- fluorite-type Ga2Au: PBE lattice constant a 6.204 Å, density 9.357 g/cm³, mean distance to the nearest neighbour 2.686 Å; vs experiment: a = 6.075 Å (fluorite type)
- ordered Rb0.5Li0.5TaO3 (P4/mmm, #123): PBEsol lattice constant a 5.631 Å, lattice constant c 3.976 Å, density 7.247 g/cm³, mean distance to the nearest neighbour 2.152 Å
- ferberite (iron(II) tungstate), ferromagnetically ordered: PBE lattice constant a 4.724 Å, lattice constant b 5.742 Å, lattice constant c 4.991 Å, density 7.450 g/cm³, mean distance to the nearest neighbour 1.908 Å, β of the conventional cell 90.40 °; vs experiment: FeWO4 (P2/c): a = 4.742, b = 5.716, c = 4.971 Å (single crystal, 300 K, single-crystal XRD, on the paper's own axes); FeWO4 (ferberite, P2/c): density 7.5 g/cm³ (natural mineral)
- RuBiO3 (R3c, #161), (0001) in-plane biaxial strain of -2.4%: PBE lattice constant a 5.655 Å, lattice constant c 13.50 Å, density 9.543 g/cm³, mean distance to the nearest neighbour 2.119 Å, shortest distance from Ru to its first shell of neighbours 2.058 Å, longest distance from Ru to its first shell of neighbours 2.061 Å
- CoPbAsO5 (C2/m, #12): PBE+U lattice constant a 11.96 Å, lattice constant b 5.863 Å, lattice constant c 7.804 Å, β of the conventional cell 116.9 °
- orthorhombic Cu3AsS4, (001) in-plane biaxial strain of -1.5%: PBEsol lattice constant a 7.223 Å, lattice constant b 6.267 Å, lattice constant c 6.145 Å, density 4.702 g/cm³, mean distance to the nearest neighbour 2.234 Å, shortest distance from Cu to its first shell of neighbours 2.232 Å; vs experiment: Cu3AsS4 (Pmn21): a = 7.413, b = 6.44, c = 6.158 Å (diffraction, on the paper's own axes); unstrained Cu3AsS4 (enargite, Pmn21): density 4.45 g/cm³ (natural mineral)
- vanadyl molybdate (VMoO5) (I4mm, #107): PBEsol lattice constant a 5.064 Å, lattice constant c 8.890 Å, density 3.305 g/cm³, mean distance to the nearest neighbour 1.805 Å
- tetragonal lead titanium oxide: PBEsol lattice constant a 3.874 Å, lattice constant c 4.212 Å, density 7.961 g/cm³, mean distance to the nearest neighbour 1.996 Å; vs experiment: a = 3.896 Å (perovskite cell, c/a 1.063), density 7.9 g/cm³ (single crystal)
- alpha-germanium monotelluride (R3m, #160), at a pressure of 4 GPa: PBE lattice constant a 4.134 Å, lattice constant c 10.32 Å, density 6.529 g/cm³, mean distance to the nearest neighbour 2.824 Å, shortest distance from Ge to its first shell of neighbours 2.824 Å, longest distance from Ge to its first shell of neighbours 2.824 Å; vs experiment: GeTe (R3m) at ambient pressure: density 6.14 g/cm³; GeTe (rhombohedral, R3m) at ambient pressure: a = 4.164, c = 10.69 Å (298 K, hexagonal axes)
- LiFe6Ge4 (R-3m), +0.75% biaxial strain in the (0001) plane: PBEsol lattice constant a 4.997 Å, lattice constant c 19.06 Å, density 7.645 g/cm³, mean distance to the nearest neighbour 2.430 Å, shortest distance from Li to its first shell of neighbours 2.421 Å, longest distance from Li to its first shell of neighbours 2.421 Å; vs experiment: unstrained LiFe6Ge4 (monoclinic, C2/m): density 7.1 g/cm³ (directly measured, not X-ray density); unstrained LiFe6Ge4 (R-3m): a = 5.052, c = 19.675 Å (powder X-ray diffraction)
- Cd2Zn3MgO6 (Cm, #8), (100) in-plane biaxial strain of +2%: PBE lattice constant a 12.24 Å, lattice constant b 3.464 Å, lattice constant c 8.191 Å, density 5.356 g/cm³, mean distance to the nearest neighbour 2.045 Å, shortest distance from Cd to its first shell of neighbours 2.205 Å
- cubic germanium monoselenide: rev-vdW-DF2 lattice constant a 5.640 Å, density 5.614 g/cm³, mean distance to the nearest neighbour 2.820 Å, shortest distance from Ge to another atom 2.820 Å; vs experiment: a = 5.73 Å (high-temperature cubic B1); GeSe (orthorhombic, Pnma): density 5.52 g/cm³
- ordered SnGe0.5Si1.5N4 (Pm, #6), (001) in-plane biaxial strain of +1%: PBEsol lattice constant a 8.114 Å, lattice constant b 3.115 Å, lattice constant c 8.084 Å, density 4.707 g/cm³, mean distance to the nearest neighbour 1.793 Å, shortest distance from Si to its first shell of neighbours 1.724 Å
- Y2GeSiO7 (Cm, #8): PBE lattice constant a 6.985 Å, lattice constant b 9.153 Å, lattice constant c 4.894 Å, density 4.242 g/cm³, mean distance to the nearest neighbour 1.795 Å, β of the conventional cell 102.2 °
- AuSn8Sb (C222), -0.75% biaxial strain in the (001) plane: PBE lattice constant a 6.618 Å, lattice constant b 12.41 Å, lattice constant c 6.849 Å, density 7.486 g/cm³, mean distance to the nearest neighbour 2.945 Å, shortest distance from Au to its first shell of neighbours 2.912 Å
- Ta2O5 (Cmmm): PBEsol lattice constant a 3.845 Å, lattice constant b 13.02 Å, lattice constant c 3.865 Å, density 7.585 g/cm³, mean distance to the nearest neighbour 1.936 Å, shortest distance from O to its first shell of neighbours 1.903 Å; vs experiment: Ta2O5 (rhombic): density 8.2 g/cm³
- PbSi7 (R3m): r2SCAN lattice constant a 3.960 Å, lattice constant c 39.18 Å, density 3.781 g/cm³, mean distance to the nearest neighbour 2.384 Å
- Co2PBr (P-6m2, #187), (0001) in-plane biaxial strain of -0.5%: PBE lattice constant a 3.243 Å, lattice constant c 6.319 Å, density 6.599 g/cm³, mean distance to the nearest neighbour 2.348 Å, shortest distance from Br to its first shell of neighbours 2.701 Å, longest distance from Br to its first shell of neighbours 2.701 Å
- BiCu2Sb (P-6m2, #187), (0001) in-plane biaxial strain of -2%: PBE lattice constant a 4.224 Å, lattice constant c 5.283 Å, density 9.314 g/cm³, mean distance to the nearest neighbour 2.654 Å, shortest distance from Sb to its first shell of neighbours 2.748 Å, longest distance from Sb to its first shell of neighbours 2.748 Å
- RuVSi (F-43m, #216): PBEsol lattice constant a 5.657 Å, density 6.609 g/cm³, mean distance to the nearest neighbour 2.449 Å
- D022 Al3Mo, uniaxial strain ∥ [110]: +0.8%: PBEsol lattice constant a 3.791 Å, lattice constant c 8.295 Å, density 4.929 g/cm³, mean distance to the nearest neighbour 2.670 Å, shortest distance from Mo to its first shell of neighbours 2.670 Å, longest distance from Mo to its first shell of neighbours 2.809 Å
- AuNi3 (Imm2, #44), (010) in-plane biaxial strain of +0.5%: PBEsol lattice constant a 2.680 Å, lattice constant b 8.378 Å, lattice constant c 4.366 Å, density 12.64 g/cm³, mean distance to the nearest neighbour 2.486 Å, shortest distance from Au to its first shell of neighbours 2.548 Å
- Ni3PdGe2Si2 (Pm, #6), at a pressure of 10 GPa: PBEsol lattice constant a 5.429 Å, lattice constant b 3.213 Å, lattice constant c 5.725 Å, density 8.047 g/cm³, mean distance to the nearest neighbour 2.307 Å, shortest distance from Pd to its first shell of neighbours 2.416 Å
- ordered In0.5GaAl0.5O3 (Cm, #8), (001) in-plane biaxial strain of +0.8%: PBE lattice constant a 12.62 Å, lattice constant b 3.156 Å, lattice constant c 6.035 Å, density 5.365 g/cm³, mean distance to the nearest neighbour 1.901 Å, shortest distance from Al to its first shell of neighbours 1.843 Å